DFT results

HSE12 gives TaNi2 (Cmmm) a volume of 12.8 Å³ per atom. In the lab, TaNi2 (I4/mmm) shows a volume of 13.23 Å³/atom (diffraction). GAM predicts that Ga4PNAs2 (Pm) has a volume of 20.3 Å³ per atom. r2SCAN+D3(BJ) predicts that TeP2O6F2 (P-3) (+0.5% (0001) biaxial strain) has a volume of 14.3 Å³ per atom. r2SCAN+rVV10 predicts that Bi2Mn2Ba (I4/mmm) (at 2 GPa) has a volume of 28.0 Å³ per atom.